{"formula": "cubic O6 Sc1 Sn2 Ta1", "sg": "Fm-3m, no. 225", "case": "at 5 GPa", "xc": "PBE", "volume per atom [Å3/atom]": 13}
{"formula": "graphite (C)", "sg": "P6_3/mmc, no. 194", "case": "+1% biaxial strain in the (0001) plane", "xc": "LDA", "volume per atom [Å3/atom]": 9, "experimental value": "unstrained C (P63/mmc): volume = 8.82 Å³/atom (diffraction)"}
{"formula": "YSc2InAs4", "sg": "I4/mmm", "xc": "PET-MAD-S 1.6 (machine-learned potential)", "volume per atom [Å3/atom]": 22}
{"formula": "NbTi3C4", "sg": "Pmmm", "case": "-1.2% biaxial strain in the (001) plane", "xc": "GFN1-xTB (tight binding)", "volume per atom [Å3/atom]": 9}
{"formula": "cubic Cu1 Li1 Mn4 S8", "sg": "F-43m, no. 216", "xc": "SevenNet-l3i5 (machine-learned potential)", "volume per atom [Å3/atom]": 17}
{"formula": "tetragonal Fe2 Pd3 Pt3", "sg": "P4mm, no. 99", "xc": "MACE-MPA-0 (machine-learned potential)", "volume per atom [Å3/atom]": 15}
{"formula": "CdCl2-type CoCl2", "case": "-0.75% biaxial strain in the (0001) plane", "xc": "rev-vdW-DF2", "volume per atom [Å3/atom]": 20, "experimental value": "unstrained CoCl2 (R-3m): volume = 21.09 Å³/atom (diffraction)"}
{"formula": "rhombohedral Si13 Sn1", "sg": "R3, no. 146", "xc": "SCAN", "volume per atom [Å3/atom]": 21}
{"formula": "AuCuAl", "sg": "P3m1", "case": "at 9 GPa", "xc": "PBEsol", "volume per atom [Å3/atom]": 14}
{"formula": "tetragonal Hf1 O6 Pb2 Sn1", "sg": "P4/mmm, no. 123", "xc": "PBEsol", "volume per atom [Å3/atom]": 14}
{"formula": "monoclinic Ag6 Cu8 Ni1 Pt1", "sg": "Pm, no. 6", "case": "+2.4% biaxial strain in the (010) plane", "xc": "PET-OMAD-S (machine-learned potential)", "volume per atom [Å3/atom]": 14}
{"formula": "orthorhombic Cr1 Cs1 O8 W2", "sg": "Pccm, no. 49", "xc": "PBE+U", "volume per atom [Å3/atom]": 16}
{"formula": "tetragonal TlInTe2", "sg": "I4/mcm, no. 140", "xc": "optB88-vdW", "volume per atom [Å3/atom]": 35, "experimental value": "volume = 32.28 Å³/atom (diffraction)"}
{"formula": "monoclinic O6 Si2 Sn1", "sg": "C2, no. 5", "case": "-1.2% biaxial strain in the (100) plane", "xc": "revPBE+D3(BJ)", "volume per atom [Å3/atom]": 13}
{"formula": "SiSn", "sg": "P3m1", "case": "+1% biaxial strain in the (11-20) plane", "xc": "MACE-MPA-0 (machine-learned potential)", "volume per atom [Å3/atom]": 28}
{"formula": "rhombohedral Ge5 Si3 Sn2", "sg": "R3m, no. 160", "case": "-3% uniaxial strain along [1-100]", "xc": "PBE", "volume per atom [Å3/atom]": 25}
{"formula": "PbSi4C7", "sg": "P-6", "case": "at 1 GPa", "xc": "LDA", "volume per atom [Å3/atom]": 13}
{"formula": "orthorhombic WP2", "xc": "r²SCAN", "volume per atom [Å3/atom]": 15, "experimental value": "volume = 14.64 Å³/atom (diffraction)"}
{"formula": "rhombohedral Al1 In3 O6", "sg": "R3, no. 146", "xc": "PBE", "volume per atom [Å3/atom]": 12}
{"formula": "monoclinic Mo4 S2 Se1 Te5", "sg": "Pm, no. 6", "xc": "rev-vdW-DF2", "volume per atom [Å3/atom]": 23}
{"formula": "orthorhombic Ba1 Cd1 Si2", "sg": "Amm2, no. 38", "xc": "PBEsol", "volume per atom [Å3/atom]": 25}
{"formula": "monoclinic Mo1 S4 W1", "sg": "C2/m, no. 12", "case": "at 6 GPa", "xc": "PBE+D3(BJ)", "volume per atom [Å3/atom]": 16}
{"formula": "ScAlO3", "sg": "Cm", "case": "+0.75% biaxial strain in the (100) plane", "xc": "PBEsol", "volume per atom [Å3/atom]": 11, "experimental value": "unstrained ScAlO3 (Pnma): volume = 9.30 Å³/atom (283 K, diffraction)"}
{"formula": "orthorhombic Hf2 Se6 Zr1", "sg": "Immm, no. 71", "xc": "PBE", "volume per atom [Å3/atom]": 24}